DFT results

Crystal	Space group	System	Theory	Remark	Magnetization M [Bohr magnetons per atom]	experiment
tetragonal MnGaGe	P4/nmm, #129	(100) plane strained biaxially by -3.6%	HSE	-	1.24	unstrained MnGaGe (P4/nmm): net moment 0.553 μB/atom (at 4.2 K, from the saturation magnetisation)
triclinic NiNbVO6	P1, #1	-	GGA-PBEsol	-	0.22	-
GdNbO4	P2/c	-	GGA-PBEsol	-	1.17	-
cubic Hf2VPt	Fm-3m, #225	-	HSEsol	-	0.36	-
monoclinic Mn2Fe2PdNi	P2/m, #10	-	GGA-PBEsol	doubtful	0.02	-
CuAu-I-type MnNi	-	-	HSE	doubtful: it relaxed to a cell whose proportions differ from the given one's by over 8%	0.00	-
cubic TaNiCuAl	F-43m, #216	in the unit cell of TaIrCuAl	WC	-	0.00	-
tetragonal Ti3Mn2Fe	P4/mmm, #123	-	GAM	doubtful	0.50	-